LMBJ predicts that trigonal CsRbCdFeH6 (space group P3m1) (lattice parameters set to CsRbMgFeH6 values) has a calculated direct band gap of 3.368 eV. HSE06+D3 predicts that trigonal InGa2TeSe2 (space group P3m1) ((0001) plane strained biaxially by -2%) has a calculated E_gap of 1.40 eV. r2SCAN gives orthorhombic LuVPO (space group Pmma) ((100) plane strained biaxially by +1%) a largest local magnetic moment (spin contribution) of 2.052 Bohr magnetons, an E(ε) − E(0) of 2.623 meV per atom and an average in-plane stress (tensile positive) of 2.438 GPa. HSE06 gives triclinic ordered SnPbSe0.25S0.25Te1.5 (space group P-1) a calculated E_gap of 0.57 eV. PET-OMat-S+D3(BJ) (machine-learned potential) predicts that monoclinic C7H8Te (space group P2_1) (remark: doubtful: it relaxed to a cell whose proportions differ from the given one's by over 8%) has a V/N of 10.9 Å³ per atom. r²SCAN+rVV10 predicts that body-centered cubic Sr has a V/N of 54.7 Å³ per atom. Experimentally, Sr (Fm-3m) has a volume of 56.32 Å³/atom (diffraction). vdW-DF2 predicts that trigonal FrAg3S2 (space group P-3m1) (remark: doubtful: it relaxed to a cell whose proportions differ from the given one's by over 8%) has a bulk modulus K of 11 GPa. PBEsol gives hexagonal Lu (space group P6_3/mmc) (uniaxial [11-20] strain of +0.75%) a lowest q = 0 optical phonon frequency ν_opt (minus sign if imaginary) of 72.90 cm^-1. TM gives rhombohedral GeSi2C2 (space group R3m) (lattice parameters set to SnSi2C2 values) a near-Fermi-level density of states (DOS, window half-width ≈ 0.2 eV) of 0.120 states/eV per atom. PBEsol predicts that rhombohedral ordered MgMnS1.5Te0.5 (space group R3m) has a G_Hill of 14.39 GPa, a Young's modulus E in the Hill approximation of 39.67 GPa, an elastic constant C11 of 82.55 GPa, an elastic constant C12 of 46.43 GPa, an elastic constant C13 of 37.57 GPa and an elastic constant C33 of 80.46 GPa. r²SCAN+D3(BJ) gives tetradymite-type Bi2Te2Se (space group R-3m) (uniaxial [11-20] strain of +4.5%) a V/N of 33.4 Å³ per atom. rMS-RPBEl gives face-centered cubic Ti a near-Fermi-level density of states (DOS, window half-width ≈ 0.2 eV) of 1.641 states/eV per atom and a mean Fermi velocity ⟨vF⟩ of 3.348 10⁵ m/s. TASK gives anti-CdI2-type Ta2C (remark: doubtful) a mean Fermi velocity ⟨vF⟩ of 4.996 10⁵ m/s. HSE06 predicts that CoPt2Ni8 (space group C2/m) (-1% biaxial strain in the (010) plane) has a net spin moment of 0.87 Bohr magnetons per atom. HSE06 predicts that cubic KTaO3 (space group Pm-3m) has a calculated E_gap of 3.51 eV. In experiments on it, the band gap is 3.5 eV (n-type). vdW-DF predicts that NbW2S5Te (space group Cm) (-1% biaxial strain in the (010) plane) has a near-Fermi-level density of states (DOS, window half-width ≈ 0.2 eV) of 0.365 states/eV per atom.